Simulation summary

InS (P63/mmc), at 4 GPa by HSE06+D3 => lattice parameter a 3.784 angstrom, lattice parameter c 15.58 angstrom, mass density 5.048 g/cc, average nearest-neighbor distance ⟨d_NN⟩ 2.481 angstrom, shortest bond length from S to its first coordination sphere 2.481 angstrom, first-shell S bond distance (max.) 2.481 angstrom; vs expt.: InS (orthorhombic, Pnnm) at ambient pressure: density 5.2 g/cm³ (298 K)
La4BiSbSe2 (P2/m) by PBEsol => lattice parameter a 7.639 angstrom, unit-cell parameter b 4.444 angstrom, lattice parameter c 7.700 angstrom, mass density 7.044 g/cc, average nearest-neighbor distance ⟨d_NN⟩ 3.096 angstrom, cell angle beta (conventional cell) 109.7 °
Al3BN3P (Cm) by r2SCAN => lattice parameter a 11.59 angstrom, unit-cell parameter b 3.158 angstrom, lattice parameter c 5.531 angstrom, mass density 3.038 g/cc, average nearest-neighbor distance ⟨d_NN⟩ 1.800 angstrom, cell angle beta (conventional cell) 117.1 °
HfCo2Sn (P4_2/mmc), spins ferromagnetic by PBEsol => lattice parameter a 6.181 angstrom, lattice parameter c 6.220 angstrom, mass density 11.60 g/cc, average nearest-neighbor distance ⟨d_NN⟩ 2.666 angstrom; vs expt.: HfCo2Sn (AlCu2Mn type, Fm-3m): density 11.56 g/cm³ (X-ray density)
LaPd6Bi (P4/mmm) by r2SCAN => lattice parameter a 4.176 angstrom, lattice parameter c 8.237 angstrom, mass density 11.40 g/cc, average nearest-neighbor distance ⟨d_NN⟩ 2.907 angstrom
MgCr5Se8 (F-43m) by PBEsol => lattice parameter a 10.53 angstrom, mass density 5.218 g/cc, average nearest-neighbor distance ⟨d_NN⟩ 2.486 angstrom
Lu4CuIn3 (P4/mmm), +0.8% biaxial strain in the (001) plane by r2SCAN => lattice parameter a 3.436 angstrom, lattice parameter c 15.92 angstrom, mass density 9.785 g/cc, average nearest-neighbor distance ⟨d_NN⟩ 3.107 angstrom, shortest bond length from Cu to its first coordination sphere 2.926 angstrom, first-shell Cu bond distance (max.) 2.926 angstrom
V2GeO6 (C2/m), spins ferromagnetic by r2SCAN => lattice parameter a 13.86 angstrom, unit-cell parameter b 2.861 angstrom, lattice parameter c 4.643 angstrom, mass density 4.887 g/cc, average nearest-neighbor distance ⟨d_NN⟩ 1.893 angstrom, cell angle beta (conventional cell) 93.44 °
Ni6Cu5Al (Immm), +2% uniaxial strain along [010] by r2SCAN => lattice parameter a 3.561 angstrom, unit-cell parameter b 7.003 angstrom, lattice parameter c 10.63 angstrom, mass density 8.731 g/cc, average nearest-neighbor distance ⟨d_NN⟩ 2.480 angstrom, shortest bond length from Ni to its first coordination sphere 2.472 angstrom
Sc2HfZr2Co2 (P1), -1% uniaxial strain along [100] by r2SCAN => lattice parameter a 5.723 angstrom, unit-cell parameter b 6.633 angstrom, lattice parameter c 7.925 angstrom, mass density 6.978 g/cc, average nearest-neighbor distance ⟨d_NN⟩ 2.573 angstrom, shortest bond length from Zr to its first coordination sphere 2.513 angstrom
Pb2SnO4 (I4/mmm), at 12 GPa by HSE06 => lattice parameter a 3.961 angstrom, lattice parameter c 12.51 angstrom, mass density 10.11 g/cc, average nearest-neighbor distance ⟨d_NN⟩ 2.096 angstrom, Sn-site bond length averaged over the 6 nearest neighbours 2.004 angstrom
LaGa6Al (P4/mmm), +2% uniaxial strain along [110] by r2SCAN => lattice parameter a 4.669 angstrom, lattice parameter c 7.322 angstrom, mass density 6.082 g/cc, average nearest-neighbor distance ⟨d_NN⟩ 2.653 angstrom, shortest bond length from Al to its first coordination sphere 2.669 angstrom, first-shell Al bond distance (max.) 2.669 angstrom
Rh6FeIr (P-3m1) by r2SCAN => lattice parameter a 5.414 angstrom, lattice parameter c 8.662 angstrom, mass density 13.07 g/cc, average nearest-neighbor distance ⟨d_NN⟩ 2.655 angstrom
BaCaCu8P4 (C2/m), +0.75% biaxial strain in the (100) plane by r2SCAN => lattice parameter a 7.840 angstrom, unit-cell parameter b 8.053 angstrom, lattice parameter c 7.603 angstrom, mass density 5.807 g/cc, average nearest-neighbor distance ⟨d_NN⟩ 2.424 angstrom, shortest bond length from Ba to its first coordination sphere 3.294 angstrom
Ti5Co2 (C2/c), +1% uniaxial strain along [010] by r2SCAN => lattice parameter a 13.59 angstrom, unit-cell parameter b 5.633 angstrom, lattice parameter c 5.593 angstrom, mass density 5.549 g/cc, average nearest-neighbor distance ⟨d_NN⟩ 2.331 angstrom, shortest bond length from Co to its first coordination sphere 2.304 angstrom
LaLuO3 (P3m1), +0.8% biaxial strain in the (11-20) plane by r2SCAN => lattice parameter a 3.781 angstrom, lattice parameter c 5.996 angstrom, mass density 8.165 g/cc, average nearest-neighbor distance ⟨d_NN⟩ 2.292 angstrom, shortest bond length from Lu to its first coordination sphere 2.172 angstrom, first-shell Lu bond distance (max.) 2.208 angstrom
PuCo2Si2 (Fmmm), +2.25% uniaxial strain along [100] by PBEsol => lattice parameter a 5.508 angstrom, unit-cell parameter b 5.395 angstrom, lattice parameter c 9.658 angstrom, mass density 9.675 g/cc, average nearest-neighbor distance ⟨d_NN⟩ 2.402 angstrom, shortest bond length from Si to its first coordination sphere 2.261 angstrom
Sn3Se2Te (P-3m1), started as P-3m1 by r2SCAN+rVV10 => lattice parameter a 4.325 angstrom, lattice parameter c 10.54 angstrom, mass density 6.242 g/cc, average nearest-neighbor distance ⟨d_NN⟩ 3.031 angstrom, min. NN distance for Sn 3.009 angstrom
WNiP (P-62m), -1.2% uniaxial strain along [0001] by r2SCAN => lattice parameter a 5.813 angstrom, lattice parameter c 3.724 angstrom, mass density 12.50 g/cc, average nearest-neighbor distance ⟨d_NN⟩ 2.294 angstrom, shortest bond length from W to its first coordination sphere 2.406 angstrom, first-shell W bond distance (max.) 3.033 angstrom
CrB-type TaB by r2SCAN => lattice parameter a 3.282 angstrom, unit-cell parameter b 8.693 angstrom, lattice parameter c 3.157 angstrom, mass density 14.14 g/cc, average nearest-neighbor distance ⟨d_NN⟩ 2.143 angstrom, shortest bond length from Ta to its first coordination sphere 2.396 angstrom; vs expt.: a = 3.28, b = 8.67, c = 3.15 Å (polycrystal, X-ray diffraction, on the paper's own axes), density 14.3 g/cm³ (given as specific gravity)
Cd3MnS3Se (Amm2), +2% biaxial strain in the (001) plane by PBEsol => lattice parameter a 4.202 angstrom, unit-cell parameter b 8.387 angstrom, lattice parameter c 11.25 angstrom, mass density 4.751 g/cc, average nearest-neighbor distance ⟨d_NN⟩ 2.489 angstrom, shortest bond length from S to its first coordination sphere 2.414 angstrom
Sc5Ge3 (P6_3/mcm), -3% biaxial strain in the (0001) plane by r2SCAN => lattice parameter a 7.698 angstrom, lattice parameter c 5.995 angstrom, mass density 4.779 g/cc, average nearest-neighbor distance ⟨d_NN⟩ 2.696 angstrom, shortest bond length from Ge to its first coordination sphere 2.662 angstrom, first-shell Ge bond distance (max.) 3.395 angstrom; vs expt.: unstrained Sc5Ge3 (hexagonal, P63/mcm): a = 7.94, c = 5.88 Å
Hf2Zr2SSe7 (P3m1), +3% biaxial strain in the (0001) plane by r2SCAN+rVV10 => lattice parameter a 3.867 angstrom, lattice parameter c 24.26 angstrom, mass density 5.944 g/cc, average nearest-neighbor distance ⟨d_NN⟩ 2.683 angstrom, shortest bond length from Hf to its first coordination sphere 2.580 angstrom, first-shell Hf bond distance (max.) 2.705 angstrom
Ru2CoNi2Al3 (R3m), +2% uniaxial strain along [1-100] by PBEsol => lattice parameter a 4.146 angstrom, lattice parameter c 20.09 angstrom, mass density 7.772 g/cc, average nearest-neighbor distance ⟨d_NN⟩ 2.487 angstrom, shortest bond length from Ru to its first coordination sphere 2.457 angstrom, first-shell Ru bond distance (max.) 2.945 angstrom